Calculated properties

r²SCAN gives Ga5N2PAs2 (#160) a mass per unit volume of 5.308 g/cm^3, an average distance from each atom to its closest neighbor of 2.158 Å, a lattice parameter a of 3.660 Å, a cell parameter along the c axis of 45.10 Å and an average distance from the Ga site to its first coordination shell of 2.233 Å.
GGA-PBEsol gives the lutetium scandium indium nitride Lu2Sc2InN5 (#160) a CBM effective mass of 0.30 m0.
rev-vdW-DF2 gives the iron cobalt nitride Fe7CoN2 (#139) a mean density of states in a window of roughly ±0.2 eV centred on EF of 1.205 states/eV per atom, a spin polarisation in the vicinity of the Fermi level of -37.09 % and a largest on-site spin moment of 2.938 μ_B.
GGA-PBEsol predicts that BaGa5 (P6/mmm) has a lattice parameter a of 4.556 Å, a cell parameter along the c axis of 7.243 Å, a mass per unit volume of 6.199 g/cm^3 and an average distance from each atom to its closest neighbor of 2.824 Å.
TPSS predicts that LaTi2Al4 intermetallic (#139) has a calculated energy band gap of 0.00 eV.
SCAN+rVV10 predicts that ZnTiN2 (zinc titanium nitride) (#122) has a CBM effective mass of 0.73 m0.
WC gives Au2Ag2SeS (#6) a calculated energy band gap of 0.84 eV.
SevenNet-0+D3(BJ) (machine-learned potential) gives O1-nickel(IV) oxide (#164) (+0.8% uniaxial strain along [1-100]) a mean atomic volume of 9.8 A^3/atom.
HSE gives the magnesium zirconium silicide MgZr2Si (#123) a mean atomic volume of 19.1 A^3/atom.
GGA-PBEsol predicts that BeCd2ZnS4 (R3m) (-1.2% uniaxial strain along [11-20]) has a calculated energy band gap of 1.44 eV.
GGA-PBEsol predicts that Mg5SSe4 (#71) (remark: doubtful) has a CBM effective mass of 0.29 m0.
MACE-MPA-0 (machine-learned potential) predicts that RbZnSbI6 (P312) has an E_f of -0.81 eV/atom.
r²SCAN gives CuPt2Zn intermetallic (#119) an E_f of -0.30 eV/atom.
GGA-PBEsol predicts that cotunnite hafnium(IV) oxide (remark: without LO-TO splitting) has a highest optical phonon frequency at Γ of 690 cm-1. As measured, HfO2 (P21/c) has a highest zone-centre phonon of 773 cm⁻¹ (Raman scattering).
vdW-DF2 gives Li2WOF5 (Cm) a mean density of states in a window of roughly ±0.2 eV centred on EF of 0.585 states/eV per atom.
HSE predicts that Al8P4As3Sb (P3m1) (-2.25% uniaxial strain along [11-20], other dimensions held) has a calculated energy band gap of 0.65 eV.
GGA-PBEsol predicts that the scandium zirconium selenide Sc2ZrSe4 (#65) has a mass per unit volume of 5.453 g/cm^3, an average distance from each atom to its closest neighbor of 2.662 Å, a lattice parameter a of 7.671 Å, a unit-cell parameter b of 10.56 Å, a cell parameter along the c axis of 3.736 Å and an avg. NN distance at the Zr site (6 neighbors) of 2.723 Å.
HSE predicts that Sn4PbSeTe4 (#107) has a calculated min. direct gap of 0.421 eV and a direction-averaged hole mass mh (harmonic mean) of 0.092 m0.
GGA-PBEsol predicts that MgCu4Al (F-43m) (on the lattice of MgCu4In) (remark: without LO-TO splitting) has a highest optical phonon frequency at Γ of 314 cm-1.
GGA-PBEsol predicts that the strontium magnesium oxide SrMg7O8 (#156) has an isotropic shear modulus μ (Hill approximation) of 37.30 GPa, a Hill-averaged Young's modulus of 100.2 GPa, a second-order elastic constant C11 of 159.8 GPa, a second-order elastic constant C12 of 92.39 GPa and a second-order elastic constant C13 of 83.42 GPa.
PET-OMAD-S+D3(BJ) (machine-learned potential) predicts that MoW3S3Se5 (#156) (+2% biaxial strain in the (0001) plane, other dimensions held) has a lowest q = 0 optical phonon frequency ν_opt (minus sign if imaginary) of 19.97 cm-1.
BEEF-vdW predicts that Al2AgLiTe3Se (#8) has an E_f of -0.59 eV/atom.
optPBE-vdW predicts that H2P2ZrO6 (#147) has a mean atomic volume of 13.0 A^3/atom. In experiments on H2P2ZrO6 (P-3m1), the volume is 12.89 Å³/atom (diffraction).
GGA-PBEsol gives gamma-tungstia (-3% uniaxial strain along [100], other dimensions held) a calculated energy band gap of 1.74 eV. In the lab, unstrained WO3 (monoclinic I (γ), P21/c) shows a band gap of 2.71 eV (quasi-cubic-like crystals, nearly equal {002}, {200}, {020} facets).